{"formula": "ordered Cs0.5K0.5InSb4", "sg": "P2", "xc": "hybrid DFT (HSE06)", "calculated electronic band gap [eV]": 1.59}
{"formula": "NaMgF3", "sg": "Pnma", "xc": "DD-RSH-CAM", "calculated electronic band gap [eV]": 14.28}
{"formula": "HgZn5Si6As12", "sg": "I-4", "xc": "r2SCANh", "calculated electronic band gap [eV]": 1.87}
{"formula": "TlAlSe3", "sg": "Cc", "xc": "DD-r2SCANH with spin-orbit coupling", "calculated electronic band gap [eV]": 1.52}
{"formula": "MgAl2GeN4", "sg": "Pmn21", "xc": "DD-r2SCANH with spin-orbit coupling", "calculated electronic band gap [eV]": 5.79}
{"formula": "ordered BaSrAlTa0.5Nb0.5O6", "sg": "Pmmm", "xc": "hybrid DFT (HSE06)", "calculated electronic band gap [eV]": 4.62}
{"formula": "Ti4Ta2O13", "sg": "C2/c", "xc": "r2SCANh", "calculated electronic band gap [eV]": 3.82}
{"formula": "BiSc6Se5", "sg": "C2/m", "xc": "DFT (r2SCAN)", "calculated electronic band gap [eV]": 0.00}
{"formula": "Ag2NOF7", "sg": "C2", "xc": "hybrid DFT (HSE06)", "calculated electronic band gap [eV]": 3.34}
{"formula": "V2SiO5", "sg": "P-1", "xc": "r2SCAN+U", "calculated electronic band gap [eV]": 1.37}
{"formula": "Cs2Hg2ZnSiSe6", "sg": "C2/c", "xc": "DFT (r2SCAN)", "calculated electronic band gap [eV]": 1.59}
{"formula": "NH4LiSeO4", "sg": "Pna21", "xc": "hybrid DFT (HSE06)", "calculated electronic band gap [eV]": 6.14}
{"formula": "CaRuO4", "sg": "Pbcn", "xc": "hybrid DFT (HSE06)", "calculated electronic band gap [eV]": 2.12}
{"formula": "Nb3TeI2Br2Cl3", "sg": "Cm", "xc": "r2SCAN+rVV10", "calculated electronic band gap [eV]": 0.80}
{"formula": "LaBi2Te4I", "sg": "R3m", "xc": "hybrid DFT (HSE06)", "calculated electronic band gap [eV]": 1.36}
{"formula": "PbBrCl", "sg": "Pnma", "xc": "DD-r2SCANH with spin-orbit coupling", "calculated electronic band gap [eV]": 4.33}
{"formula": "Y2TcRuBeB3", "sg": "Pc", "xc": "hybrid DFT (HSE06)", "calculated electronic band gap [eV]": 0.00}
{"formula": "CaTh2CuAs3Te", "sg": "C2", "xc": "DFT (r2SCAN)", "calculated electronic band gap [eV]": 0.91}
{"formula": "Cs2LiTaO4", "sg": "Cmc21", "xc": "r2SCANh", "calculated electronic band gap [eV]": 5.63}
{"formula": "Al3B8", "sg": "P6/mmm", "xc": "DFT (r2SCAN)", "calculated electronic band gap [eV]": 0.00}
{"formula": "LuB3O6", "sg": "Cc", "xc": "G0W0 with spin-orbit coupling", "calculated electronic band gap [eV]": 8.44}
{"formula": "Cs11BaYZr5As12", "sg": "P1", "xc": "hybrid DFT (HSE06)", "calculated electronic band gap [eV]": 1.34}
{"formula": "CaNb2O4", "sg": "Pbcm", "xc": "hybrid DFT (HSE06)", "calculated electronic band gap [eV]": 2.17}
{"formula": "wurtzite CdO", "sg": "P63mc", "observed": "CdO (Fm-3m): optical gap = 2.5 eV (direct)", "xc": "DFT (r2SCAN)", "calculated electronic band gap [eV]": 0.16}
{"formula": "CaSi2", "sg": "P63/mmc", "observed": "CaSi2 (3-layer polytype, R-3m): band gap = 0 eV (metallic, no gap)", "xc": "HSE06+D3", "calculated electronic band gap [eV]": 0.00}
{"formula": "TmCuO2", "sg": "R-3m", "xc": "DFT (r2SCAN)", "remark": "4f levels left out", "calculated electronic band gap [eV]": 2.88}
{"formula": "SbPo2Te2", "sg": "R-3m", "xc": "rev-vdW-DF2", "calculated electronic band gap [eV]": 0.00}
{"formula": "ordered InGeSiAs0.25P0.75", "sg": "Cm", "xc": "r2SCAN+rVV10", "calculated electronic band gap [eV]": 0.90}
{"formula": "La3Mg2TaO9", "sg": "P21/c", "observed": "LaMg0.6667Ta0.3333O3 (alloy, perovskite): optical gap = 4.6 eV (powder, diffuse reflectance)", "xc": "hybrid DFT (HSE06)", "calculated electronic band gap [eV]": 5.30}
{"formula": "Nb6CuCd", "sg": "Pm-3", "xc": "DFT (r2SCAN)", "calculated electronic band gap [eV]": 0.00}
{"formula": "Cd(NH3)2Cl2", "sg": "Cmm2", "xc": "hybrid DFT (HSE06)", "calculated electronic band gap [eV]": 5.09}
{"formula": "Be3TeSe2", "sg": "Cc", "xc": "G0W0 with spin-orbit coupling", "calculated electronic band gap [eV]": 3.50}